First-principles data

GW (G0W0 from HSE06) run on Cu₂GeS₃ [Cmc2₁, no. 36], start: HSE06 finished: theoretical energy gap = 1.5 eV [measured: Cu2GeS3 (Cc): band gap = 1.59 eV (exciton photoluminescence)]
r²SCAN+rVV10 run on KIn5S8 [C2/m] finished: theoretical energy gap = 1.9 eV
r2SCAN meta-GGA run on Sc4Bi3Se [R-3m] finished: theoretical energy gap = 0.0 eV
HSE06 hybrid DFT run on Cr₄SiS₈ [F4̄3m, no. 216] finished: theoretical energy gap = 1.8 eV
HSE06 hybrid DFT run on RbCuZrTe₃ [P2₁/m, no. 11] finished: theoretical energy gap = 0.6 eV
an optimally tuned hybrid with spin-orbit coupling run on BaY₂S₄ [Pnma, no. 62] finished: theoretical energy gap = 3.3 eV
DD-r²SCANH with spin-orbit coupling run on BaCaZr2O6 [Imm2] finished: theoretical energy gap = 6.2 eV
DD-RSH-CAM with spin-orbit coupling run on In3GaO6 [Ia-3] finished: theoretical energy gap = 3.8 eV
r²SCANh run on thortveitite-type In₂Si₂O₇ finished: theoretical energy gap = 4.6 eV
HSE06 hybrid DFT run on BiSbTe3 [R3m] finished: theoretical energy gap = 0.7 eV
HSE06 hybrid DFT run on TbZnSbO [P4/nmm, no. 129] (remark: 4f levels left out) finished: theoretical energy gap = 0.8 eV
HSE06 hybrid DFT run on Bi₂Ge₃O₉ [P6₃/m, no. 176] finished: theoretical energy gap = 4.5 eV
HSE06 hybrid DFT run on LuP₃O₉ [Cc, no. 9] finished: theoretical energy gap = 7.6 eV
DD-r²SCANH with spin-orbit coupling run on Ra₃MoO₆ [Fm3̄m, no. 225] finished: theoretical energy gap = 3.9 eV
HSE06 hybrid DFT run on RbNbB₂O₆ [Pmn2₁, no. 31] finished: theoretical energy gap = 4.8 eV
r2SCAN meta-GGA run on BaTe2O6 [Cmcm] finished: theoretical energy gap = 2.5 eV